DFT results

Q: What does HSE06@PBE give for a two-dimensional structure of Pb8SeS7?
A: The ionization potential is 4.83 eV.

Q: What does HSE06 give for a sheet of ZrTiHf4S12?
A: The ionization potential is 6.77 eV.

Q: What does PBE give for cubic aluminum phosphide(110) (5.8 Å film)?
A: The ionization potential is 5.58 eV.

Q: What does optB88-vdW give for wurtzite boron nitride(10-10) (4.4 Å film)?
A: The ionization potential is 5.98 eV.

Q: What does rev-vdW-DF2 give for a two-dimensional structure of skippenite (Bi2Se2Te) (3 layers)?
A: The ionization potential is 5.89 eV.

Task: estimate the r2SCAN+rVV10 result for a two-dimensional structure of WMoS4 in C2/m, no. 12 (1 layer).
Answer: ionization potential 6.02 eV

Task: estimate the LDA result for the (010) surface of InSc2N3 in Immm (9.1 Å film).
Answer: ionization potential 4.44 eV

Q: What does PBEsol give for tetragonal barium peroxide(001) in I4/mmm, no. 139 (13.5 Å film)?
A: The ionization potential is 4.40 eV.

Task: estimate the r2SCAN result for the (11-20) surface of MgZn2Se3 in P3m1 (6.1 Å film).
Answer: ionization potential 6.02 eV

Task: estimate the rev-vdW-DF2 result for a two-dimensional structure of 1T-platinum disulfide in P-3m1, no. 164 (1 layer).
Answer: ionization potential 6.56 eV

Task: estimate the optB88-vdW result for cotunnite-type strontium hydride(001) (18.0 Å film).
Answer: ionization potential 4.64 eV

Q: What does PBE give for CdZnSe2(11-20) in P3m1, no. 156 (4.2 Å film)?
A: The ionization potential is 5.99 eV.

Q: What does LDA give for K2ClBr(10-10) in R-3m, no. 166 (6.4 Å film)?
A: The ionization potential is 5.43 eV.

Task: estimate the PW91 result for wurtzite zinc oxide(10-10) in P6_3mc, no. 186 (8.4 Å film).
Answer: ionization potential 5.94 eV
When it is measured, the ionisation energy is 8 eV ((10-10) face).

Task: estimate the SCAN result for a two-dimensional structure of Bi2Sb2S3Te3 in Cm, no. 8 (2 layers).
Answer: ionization potential 5.32 eV

Q: What does PBEsol+U give for the (001) facet of TiO2 (titanium dioxide) in Pnma, no. 62 (4.5 Å film)?
A: The ionization potential is 5.95 eV.
Experiment gives TiO2 (P42/mnm) an ionisation energy of 7.57 eV (single crystal, (001) face, UPS work function plus XPS valence-band edge).

Q: What does PBE give for tetragonal scheelite bismuth vanadate(001) (8.7 Å film)?
A: The ionization potential is 6.94 eV.

Task: estimate the PBEsol result for MgZnO2(11-20) in R3m, no. 160 (9.7 Å film).
Answer: ionization potential 5.55 eV

Q: What does MS2 give for the (100) surface of SnGeSi4 in Imm2 (8.1 Å film, hydrogen-capped)?
A: The ionization potential is 4.78 eV.

Q: What does PBEsol give for the (10-10) surface of Na2LiGa3S3Se3 in P31m (11.1 Å film) (remark: doubtful: the cells may differ in a second way, such as a distortion that only some of them made, so their differences needn't come from the stated change)?
A: The ionization potential is 6.01 eV.

Task: estimate the r2SCAN+D3(BJ) result for Zn5S2Se2Te(100) in Imm2, no. 44 (8.0 Å film).
Answer: ionization potential 5.44 eV

Q: What does LDA give for the (11-20) surface of InGaNAs in R3m (5.6 Å film)?
A: The ionization potential is 5.20 eV.

Task: estimate the RPBE result for the (110) facet of galena (lead sulfide) in Fm-3m, no. 225 (16.7 Å film).
Answer: ionization potential 4.37 eV
Experimentally, PbS (Fm-3m) has an ionisation energy of 5 eV (photoemission threshold).

Q: What does PBEsol give for BAlN2(11-20) in P3m1, no. 156 (4.3 Å film)?
A: The ionization potential is 4.97 eV.

Q: What does HSE03 give for the (11-20) surface of In3GaAlP5 in R3m (4.0 Å film)?
A: The ionization potential is 5.93 eV.

Q: What does HSE06 give for B2NP(11-20) in R3m, no. 160 (8.7 Å film)?
A: The ionization potential is 5.36 eV.

Q: What does PBEsol give for chalcopyrite silver aluminum selenide(110) in I-42d, no. 122 (8.4 Å film)?
A: The ionization potential is 5.78 eV.

Task: estimate the HSE03 result for neutral S on the Se site (S_Se) in a sheet of In2SeS (36-atom cell) (remark: doubtful).
Answer: ionization potential 6.60 eV

Q: What does RPBE+D3 give for the (11-20) facet of Ga2S3 (gallium(III) sulfide) in R-3, no. 148 (9.3 Å film) (remark: doubtful: the cells may differ in a second way, such as a distortion that only some of them made, so their differences needn't come from the stated change)?
A: The ionization potential is 6.23 eV.

Q: What does HSEsol give for the (100) surface of AgCuO in P4322 (4.4 Å film)?
A: The ionization potential is 6.24 eV.

Q: What does PBEsol give for the (101) facet of Bi2O2S (bismuth oxysulfide) in I4/mmm, no. 139 (11.1 Å film)?
A: The ionization potential is 4.87 eV.

Task: estimate the PBEsol result for antifluorite magnesium plumbide(111) (8.0 Å film).
Answer: ionization potential 3.53 eV